Calculated properties

NiGe₂Se₄ (space group P2/m) / hybrid DFT (HSE06) / calculated Eg^dir 1.86 eV
Cs4HgTe2 (space group P3m1) / hybrid DFT (HSE06) / calculated Eg^dir 2.52 eV
Li₂Cd₂AlP₃ (space group Imm2) / hybrid DFT (HSE06) / calculated Eg^dir 2.06 eV
Bi2OS2 (space group P4/nmm) / hybrid DFT (HSE06) / calculated Eg^dir 1.28 eV; vs measured: band gap 0.99 eV (tetragonal layered, CeOBiS2 type, powder, diffuse reflectance)
LiZnAs (space group Pnma) / HSE06+D3 / calculated Eg^dir 1.21 eV / volumetric mass density 5.11 g/cm^3 / E_compound − E_competing phases 49 meV per atom; vs measured: LiZnAs (F-43m): band gap 1.5 eV (direct); LiZnAs (zincblende, F-43m): density 4.58 g/cm³
RbSb₂ (space group C2/m) / r²SCAN+rVV10 / calculated Eg^dir 0.95 eV
NaPbSCl (space group P4/mmm) / hybrid DFT (HSE06) / calculated Eg^dir 1.28 eV
CsNaO (space group P4/nmm) / hybrid DFT (HSE06) / calculated Eg^dir 2.60 eV / volumetric mass density 4.25 g/cm^3 / E_compound − E_competing phases 29 meV per atom
HfSeS₂ (space group P2₁/m) / hybrid DFT (HSE06) / calculated Eg^dir 1.33 eV
YCuOSe (space group P4/nmm) / r²SCAN+rVV10 / calculated Eg^dir 1.80 eV; vs measured: optical gap 2.58 eV (polycrystal, bulk)
CaSeO₂ (space group P-1) / optB86b-vdW / calculated Eg^dir 2.21 eV
KSiBO4 (space group Pna21) / hybrid DFT (HSE06) / calculated Eg^dir 6.96 eV
Rb₂C₂ (space group P-62m) / hybrid DFT (HSE06) / calculated Eg^dir 4.65 eV
NbO2(CNO) (space group C2) / hybrid DFT (HSE06) / calculated Eg^dir 3.52 eV
Rb₂TlAgF₆ (space group Fm-3m) / hybrid DFT (HSE06) / calculated Eg^dir 2.53 eV / volumetric mass density 5.20 g/cm^3 / E_compound − E_competing phases -24 meV per atom
Sc2O2S (space group P63/mmc) / hybrid DFT (HSE06) / calculated Eg^dir 3.79 eV
SrAlSnH (space group P3m1) / DFT (r2SCAN) / calculated Eg^dir 1.49 eV
KGeI₃ (space group Cc) / hybrid DFT (HSE06) / calculated Eg^dir 2.76 eV
Cs3GaWO6 (space group P2/m) / hybrid DFT (HSE06) / calculated Eg^dir 4.87 eV
Li₃AlP₂ (space group P-4m2) / r²SCAN+rVV10 / calculated Eg^dir 1.65 eV; vs measured: Li3AlP2 (orthorhombic, Cmce): band gap 2.75 eV (approximate value)
Sc2O3 (space group R-3c) / hybrid DFT (HSE06) / calculated Eg^dir 6.21 eV; vs measured: Sc2O3 (bixbyite, Ia-3): band gap 6.3 eV
Mg3P2 (space group P-3m1) / hybrid DFT (HSE06) / calculated Eg^dir 2.61 eV / volumetric mass density 2.31 g/cm^3 / E_compound − E_competing phases 31 meV per atom; vs measured: Mg3P2 (Ia-3): band gap 1.6 eV (approximate value), density 2.055 g/cm³
Zn₂P₂Se₆ (space group P-1) / hybrid DFT (HSE06) / calculated Eg^dir 2.68 eV
LiBaInAs₂ (space group Cccm) / hybrid DFT (HSE06) / calculated Eg^dir 1.02 eV / volumetric mass density 5.29 g/cm^3
cinnabar-type HgSe / hybrid DFT (HSE06) / calculated Eg^dir 1.33 eV; vs measured: HgSe (F-43m): band gap 0.0 eV (zero-gap material)
defect chalcopyrite CdAl₂Se₄ / hybrid DFT (HSE06) / calculated Eg^dir 3.08 eV; vs measured: band gap 3.08 eV (13 K, optical energy gap)
BiInS2Cl2 (space group P21/m) / hybrid DFT (HSE06) / calculated Eg^dir 2.82 eV
BaFe2As2 (space group I4/mmm) / hybrid DFT (HSE06) / calculated Eg^dir 0.59 eV
LiAlF₄ (space group F-43m) / PBE0 / calculated Eg^dir 10.03 eV / volumetric mass density 1.35 g/cm^3
KHgAu₅S₄ (space group P2/m) / hybrid DFT (HSE06) / calculated Eg^dir 2.68 eV
PbGa₂Br₈ (space group C2/m) / hybrid DFT (HSE06) / calculated Eg^dir 4.21 eV
TlNdS₂ (space group Fd-3m) / hybrid DFT (HSE06) (remark: 4f levels left out) / calculated Eg^dir 2.45 eV